Mg5Ga2 in C2/c by MACE-MPA-0 (machine-learned potential) -> atomic volume 20.7 Å³/atom [observed: Mg5Ga2 (Ibam): volume = 20.68 Å³/atom (diffraction)]